Simulation summary

With PET-MAD-S 1.6 (machine-learned potential), we obtain for rock-salt AgF in Fm-3m (-1.2% uniaxial strain along [001]) a frequency of the lowest Γ-point optical mode (negative values denote imaginary frequencies) of 193.4 cm^-1.
With GFN1-xTB (tight binding), we obtain for hexagonal GeSn in P6_3/mmc, #194 (at 4.5 GPa) an atomic volume of 20.3 Å^3/atom.
Calculations on monoclinic CdS2SeTeZn3 in Cm, #8 (+1.5% biaxial strain in (001), no Poisson relaxation) with HSE06@PBE yield a computed minimum vertical band gap of 1.213 eV.
With r²SCAN+D3(BJ), we obtain for trigonal In4SSeTe2 in P3m1, #156 an E_form of -0.55 eV atom⁻¹.
With HSE06, we obtain for Mn2Te3 in R-3c a largest local magnetic moment (spin contribution) of 3.903 μB.
With SevenNet-0 (machine-learned potential), we obtain for orthorhombic GaNbO4 in Pmc2_1, #26 a frequency of the lowest Γ-point optical mode (negative values denote imaginary frequencies) of 39.30 cm^-1.
With MACE-MPA-0 (machine-learned potential), we obtain for Cd3S2Se in P3m1 (+1% uniaxial strain along [0001]) a strain-induced change in total energy of 0.473 meV per atom and a σ (uniaxial, tension positive) of 0.566 GPa.
Calculations on stannite CdCu2Se4Sn with PET-OMat-S (machine-learned potential) yield an atomic volume of 25.3 Å^3/atom. Measurements on it find a volume of 24.26 Å³/atom (diffraction).
With HSE06@PBE, we obtain for rhombohedral CGe3Ru4 in R3, #146 (+1% uniaxial deformation along [0001]) (remark: doubtful: the step to a band edge, which was taken from another method's bands, may not hold here) a computed minimum vertical band gap of 0.564 eV.
Calculations on InAu2Sb3 in P3m1 with r²SCAN yield an E_form of 0.00 eV atom⁻¹.
Calculations on orthorhombic CSe6Sn2 in C222, #21 (at 4.5 GPa) with PBE yield a longest C bond length in the first coordination shell of 1.968 angstrom and a volume change of -14.11 %.
Calculations on Ti3PtS8 in R-3m (on the lattice of Sn3PtS8) with GLLB-SC yield a computed minimum vertical band gap of 0.871 eV.
Calculations on hexagonal AlGaIn2O6 in P-6m2, #187 with r²SCAN+D3(BJ) (remark: doubtful: it includes the strain energy of another functional's geometry) yield an E_form of -2.27 eV atom⁻¹.
Calculations on cubic RuSi in F-43m, #216 with PBE yield an atomic volume of 18.8 Å^3/atom.
With PBEsol, we obtain for a sheet of GeSe2 a computed band-gap energy of 0.47 eV.
With PBE, we obtain for trigonal Ge3Sn in P3m1, #156 an E_form of 0.06 eV atom⁻¹.